First-principles data

crystal; symmetry; case; functional; remark; result; lab value
FrHPo; Amm2; (010) surface, 6.2 Å film; mBEEF; -; theoretical band gap 0.00 eV; -
Nb₆VAl; No. 200; -; r2SCAN-L; -; density of states within about 0.4 eV of the Fermi level 1.093 states/eV per atom; -
Sc5Ni2Sn; Fmmm; -; DFT (PBEsol); -; density of states within about 0.4 eV of the Fermi level 1.167 states/eV per atom; -
Ag₃VSe₄; No. 215; neutral interstitial silver, 32-atom supercell; r2SCAN meta-GGA; -; "net spin moment of the cell 1 μB; largest spin moment on one atom 0.479 μB"; -
PdAuAg4; C2/m; (100) surface, 8.5 Å film; r2SCAN meta-GGA; -; work function 4.07 eV; -
ScOF; No. 70; neutral oxygen vacancy defect, pure-element reservoirs, 48-atom supercell; r2SCAN meta-GGA; -; formation energy 7.02 eV; -
SrNi₂TeO₆; No. 146; neutral nickel vacancy defect (site 2 of 2), pure-element reservoirs, 40-atom supercell; DFT (PBEsol); -; formation energy 0.34 eV; -
Pt4NiAg; P4/mmm; (110) surface, 7.8 Å film; DFT (PBEsol); -; magnetic moment 0.20 μB per atom; -
MnPd₂O₆; No. 162; -; HSE06 hybrid DFT; -; "theoretical widest gap near the Fermi level 2.597 eV; theoretical gap between filled and empty levels 2.597 eV; largest spin moment on one atom 2.828 μB"; -
Rb2CuAuCl6; I4/mmm; -; HSE06 hybrid DFT; -; volume 28.6 Å³ per atom; -
GeSi13; Imm2; neutral Si vacancy (site 6 of 7), 70-atom cell, Ge-rich; optB88-vdW; doubtful: it includes the strain energy of another functional's geometry; formation energy 2.97 eV; -
In₃Al₃P₄Sb₂; No. 1; neutral interstitial antimony, 48-atom supercell; r2SCAN meta-GGA; -; "theoretical widest gap near the Fermi level 0.265 eV; theoretical gap between filled and empty levels 0.265 eV"; -
Mg3La3Ir2Au; P-62m; -; r2SCAN+SOC; -; density of states within about 0.2 eV of the Fermi level 0.670 states/eV per atom; -
La₃SeO₃; No. 148; -; PBEsol+D3(BJ); -; "theoretical widest gap near the Fermi level 2.223 eV; theoretical gap between filled and empty levels 0.087 eV"; -
SbAs₃Te₆; No. 11; silicon substitutional on arsenic (site 1 of 3), substituted fraction x = 1/12; rVV10; -; theoretical gap between filled and empty levels 0.000 eV; -
MgY2Te4; C2/m; (001) surface, 13.1 Å film; HISS; -; theoretical smallest direct gap 0.898 eV; -
NbRhCoGa; No. 119; tin substitutional on gallium, with 20% tin; DFT (PBEsol); -; density of states within about 0.4 eV of the Fermi level 0.630 states/eV per atom; -
MgYAu2; P4/mmm; -; r2SCAN meta-GGA; -; "density of states within about 0.4 eV of the Fermi level 0.467 states/eV per atom; shear modulus (Hill average) 33.30 GPa; Young's modulus (Hill average) 88.57 GPa; elastic constant C11 117.7 GPa; elastic constant C12 59.18 GPa; elastic constant C13 75.19 GPa"; -
YHfSb; No. 129; neutral hydrogen interstitial defect, pure-element reservoirs, 24-atom supercell; MS-B86bl; doubtful: it includes the strain energy of another functional's geometry; formation energy -0.58 eV; -
Cs₈S₂TeSe; No. 12; -; MACE-MPA-0 (machine-learned potential); -; bulk modulus 16 GPa; -
Cu2ZnAlSe4; I-42m; Ge substituting for Al, 1 in 4; PET-MAD-S 1.6 (machine-learned potential); -; substitution energy 1.54 eV; -
Y₄AlSiNO₈; No. 14; carbon substitutional on nitrogen, substituted fraction x = 1/4; revPBE0; -; "theoretical widest gap near the Fermi level 3.075 eV; theoretical gap between filled and empty levels 3.075 eV; net spin moment of the cell 1 μB; largest spin moment on one atom 0.356 μB"; undoped Y4AlSiNO8 (P21/c): band gap = 4.56 eV (powder, 295 K, diffuse reflectance)
Cr4Fe; C2/m; -; r2SCAN meta-GGA; -; magnetic moment 0.50 μB per atom; -
Pb₂SnSSe₂; No. 44; (010) surface plane, 12.0 Å thick layer; HSE06 hybrid DFT; -; surface energy 0.08 J/m²; -
K₄Ta₃BiO₁₂; No. 229; -; PBE0; -; "theoretical widest gap near the Fermi level 3.041 eV; theoretical gap between filled and empty levels 3.041 eV"; -
SrTiSi₂O₇; No. 63; tin substitutional on silicon, substituted fraction x = 1/8; WC; doubtful: it includes the strain energy of another functional's geometry; substitution energy 5.40 eV; -
Zr₂Co₂Li; No. 71; -; DFT-LDA; -; density of states within about 0.4 eV of the Fermi level 0.821 states/eV per atom; -
Nb₅Si₄; No. 193; lead substitutional on silicon (8-fold site), substituted fraction x = 1/16; DFT (PBEsol); -; substitution energy 4.21 eV; -
Cu₂ZnGeTe₄; No. 121; tantalum substitutional on copper, substituted fraction x = 1/8; r2SCAN+D3(BJ)-ATM; -; substitution energy 2.18 eV; -
FePd₂O₆; No. 162; -; r2SCAN meta-GGA; -; magnetic moment 0.44 μB per atom; -
Sc₃RuGa₂Al₃; No. 189; (101̄0) surface plane, 11.4 Å thick layer; HSE06 hybrid DFT; -; density of states within about 0.2 eV of the Fermi level 0.471 states/eV per atom; -
TiRuIr₂O₈; No. 44; -; MS-PBEl; -; theoretical band gap 0.00 eV; -